Crystal & Symmetry & Theory & Result & expt. \\
\hline
ZrPdSi$_3$ & P2/m & r2SCAN & unscreened Drude plasma frequency ħω_p 3.22 eV; unscreened plasma energy (minimum over polarisation directions) 2.38 eV; position of the lowest plasmon resonance 18.19 eV; solar absorptivity of the opaque material 43 %; visible light transmittance of a 10 nm film 19 %; width of the energy range where the principal components of Re ε differ in sign 0.00 eV & - \\
Li$_2$Mn$_3$Cl$_8$ & Cmce & r2SCAN+U & ΔE$_f$ -1.76 eV per atom & - \\
Sc$_4$SnC$_2$Te & P$\bar{6}$m2 & r2SCAN & interband imaginary permittivity ε″ at 3 eV 9.2; interband imaginary permittivity ε″ at 5 eV 8.2 & - \\
FeRhAl$_2$ & I4/mmm & r2SCAN & average net Bader charge per Fe atom -0.82 e; average net Bader charge per Rh atom -2.93 e; average net Bader charge per Al atom 1.87 e & - \\
HgInF & P4/nmm & r2SCAN & CIE L* 73; CIE 1976 a* coordinate 1; CIE 1976 b* coordinate -9; CIELAB chroma 9 & - \\
Ba$_2$CdPuO$_6$ & P2$_1$/c & r2SCAN+U & average net Bader charge per Ba atom 1.60 e; average net Bader charge per Cd atom 1.34 e; average net Bader charge per Pu atom 2.61 e; average net Bader charge per O atom -1.19 e & - \\
Li2SrNpF8 & C2 & r2SCAN & n-type DOS effective mass 31 mₑ; N$_c$ at 300 K 4.3e+21 per cm³; energy offset of the next same-spin conduction band 0.12 eV; exchange splitting between the conduction band minima of the two spin channels 0.84 eV; hole DOS mass m$_{dh}$ 23 mₑ; N$_V$ (300 K) 2.8e+21 per cm³ & - \\
Mg4IrAg & C2/m & r2SCAN & DOS at E$_F$ with SOC 0.30 per eV per atom & - \\
Sc2GaTe & Cmcm & r2SCAN & R(450 nm) 32 %; R(550 nm) 36 %; R(633 nm) 40 %; R(650 nm) 41 % & - \\
C$_2$H$_7$N$_5$O$_4$ & P2$_1$/c & r2SCAN+rVV10 shifted to the HSE06 gap & principal refractive index at 589 nm (26° from a) 1.45; refractive index at 27° from [001] at a wavelength of 589 nm 1.98; refractive index along the b axis at 589 nm 2.16 & - \\
Fr$_4$Pd(PO$_4$)$_2$ & P$\bar{1}$ & r2SCAN & Pd 4d PDOS per atom integrated over occupied states 8.6; normalized first moment of the occupied Pd 4d projected density of states about the VBM -1.57 eV; P 3p PDOS per atom integrated over occupied states 1.1; normalized first moment of the occupied P 3p projected density of states about the VBM -5.20 eV; O 2p PDOS per atom integrated over occupied states 5.1; normalized first moment of the occupied O 2p projected density of states about the VBM -3.08 eV & - \\
KV$_2$SbO$_8$ & Pnma & r2SCAN & B/G ratio 1.41; longitudinal sound velocity 4.42 km/s; transverse sound velocity 2.67 km/s; average sound velocity 2.95 km/s; Debye characteristic temperature 358 K; minimum lattice thermal conductivity κ$_{min}$ 0.90 W m-1 K-1 & - \\
Zr2Rh & I4/mmm & r2SCAN & K$_0$ 141 GPa & - \\
Ti$_3$ZnO & Cmcm & r2SCAN & Ti-3d N(E$_F$) per eV per Ti atom 0.92; Zn-3d N(E$_F$) per eV per Zn atom 0.030; O-2p N(E$_F$) per eV per O atom 0.030 & - \\
SrCdAs$_2$O$_7$ & P$\bar{1}$ & r2SCAN & ΔE$_f$ -1.87 eV per atom & - \\
Y2FeB10 & Pbam & r2SCAN & K$_0$ 187 GPa & - \\
RbCeTiSe$_4$ & P2$_1$/m & r2SCAN+rVV10 & ΔE$_f$ -1.68 eV per atom & - \\
ordered BeGeAs$_{0.5}$P$_{1.5}$ & C2 & r2SCAN & linear pressure coefficient of E$_g$ -20.1 meV/GPa; calculated dE_g/d ln V 1.75 eV; calculated derivative of the smallest direct gap with respect to ln V 2.20 eV; hydrostatic bulk modulus 87.2 GPa & - \\
PdSnTe3 & P21/m & r2SCAN+rVV10 & R(450 nm) 51 %; R(550 nm) 58 %; R(633 nm) 58 %; R(650 nm) 57 % & - \\
AgV$_2$(PO$_4$)(P$_2$O$_7$) & C2/c & r2SCAN+U & N$_V$ (300 K) 1.5e+20 per cm³; VB1–VB2 splitting in the spin channel of the VBM 0.04 eV; absolute energy difference between the majority- and minority-spin VBMs 1.03 eV & - \\
YAg$_2$O$_4$ & C2/c & r2SCAN & avg. Bader vol. (Ag) 14.2 Å³; avg. Bader vol. (Y) 12.1 Å³; avg. Bader vol. (O) 11.9 Å³ & - \\
Ca$_2$Ir$_2$ZnSn$_3$ & Cm & r2SCAN & average net Bader charge per Ca atom 1.40 e; average net Bader charge per Ir atom -1.59 e; average net Bader charge per Zn atom 0.09 e; average net Bader charge per Sn atom 0.10 e & - \\
CaAgAu$_2$Zn$_2$ & P$\bar{3}$m1 & r2SCAN & CIE L* 88; CIE 1976 a* coordinate -2; CIE 1976 b* coordinate 0.00; CIELAB chroma 2 & - \\
Ba$_2$Tb$_2$Co$_4$O$_{11}$ & P2 & r2SCAN+U & volume 12.0 Å³ per atom & Ba2Tb2Co4O11 (Pmmm): volume = 11.95 Å³/atom (diffraction) \\